{"formula": "LaAuCu4", "sg": "F-43m", "xc": "DFT-HSE06", "Poisson's ratio (Hill)": 0.393, "polycrystalline longitudinal elastic wave velocity vl [km/s]": 3.590, "speed of sound (shear waves, polycrystal) [km/s]": 1.507, "Debye temperature from elastic constants [K]": 200.4}
{"formula": "CsK2Br3", "sg": "P-3m1", "xc": "SevenNet-l3i5 (machine-learned potential)", "softest optical mode frequency at q = 0 (negative if unstable) [cm⁻¹]": 38.58}
{"formula": "Ag2PbSe2O8", "sg": "R-3m, #166", "xc": "DFT-PBEsol", "remark": "doubtful: the cell is unstable against strain in DFT", "elastic constant C11 [GPa]": 83.09, "elastic constant C12 [GPa]": 55.71, "elastic constant C13 [GPa]": 54.67, "elastic constant C33 [GPa]": 97.31, "elastic constant C44 [GPa]": -10.23}
{"formula": "MnPd5P", "sg": "P4/mmm, #123", "xc": "DFT-HSE06", "magnetic moment [μB/atom]": 0.68, "expt.": "saturation moment per atom 0.5714 μB (anti-CeCoIn5-type tetragonal, powder, 2 K, isothermal magnetization)"}
{"formula": "polar orthorhombic HfO2", "sg": "Pca2_1, #29", "case": "-3% strain along the [010] axis, no transverse cell relaxation", "xc": "DFT-r2SCAN", "mean nearest-neighbour distance [Å]": 2.031, "minimum first-shell coordination distance d_min of Hf [Å]": 2.000, "maximum distance from Hf to its first-shell neighbors [Å]": 2.195}
{"formula": "Mg2Zn2SSe3", "sg": "P3m1, #156", "case": "uniaxial strain ε = -2% along [11-20]", "xc": "r2SCAN+D3(BJ)-ATM", "calculated Eg^dir [eV]": 2.141}
{"formula": "V6InSb", "sg": "Pm-3", "xc": "DFT-HSE06", "formation energy [eV per atom]": -0.12}
{"formula": "Ga6PAs4Sb", "sg": "Pmm2, #25", "xc": "DFT-PBEsol", "bulk modulus B [GPa]": 68}
{"formula": "Y4AuZn2Al", "sg": "R-3m, #166", "xc": "PET-OMat-S (machine-learned potential)", "softest optical mode frequency at q = 0 (negative if unstable) [cm⁻¹]": 55.53}
{"formula": "CoPb2", "sg": "I4/mcm, #140", "case": "in the CoSn2 lattice", "xc": "SevenNet-0 (machine-learned potential)", "remark": "without LO-TO splitting", "ω_max(Γ) [cm⁻¹]": 214}
{"formula": "InAl4PAs4", "sg": "Imm2, #44", "xc": "MS-B86bl", "formation energy [eV per atom]": -0.49}
{"formula": "Cu4PtAl5", "sg": "P4/mmm, #123", "xc": "DFT-PBEsol", "mean atomic volume [Å^3/atom]": 13.3}
{"formula": "ZnY2ScC", "sg": "P4/mmm", "xc": "PET-MAD-S 1.6 (machine-learned potential)", "bulk modulus B [GPa]": 81}
{"formula": "MoP2", "sg": "C2/m, #12", "case": "+3% isotropic strain within the (001) plane", "xc": "DFT-r2SCAN", "maximum distance from P to its first-shell neighbors [Å]": 2.803, "ε⊥ (normal to the (001) plane) [%]": -1.867}
{"formula": "Sr2CdSb2", "sg": "Cmc2_1, #36", "case": "uniaxial strain ε = -1% along [001]", "xc": "DFT-PBEsol", "mean atomic volume [Å^3/atom]": 32.4}
{"formula": "InGa2AlP4", "sg": "C2/m, #12", "case": "in the InGa2AlAs4 lattice", "xc": "DFT-r2SCAN", "mean nearest-neighbour distance [Å]": 2.525, "mean P-site bond distance (CN = 6) [Å]": 2.721}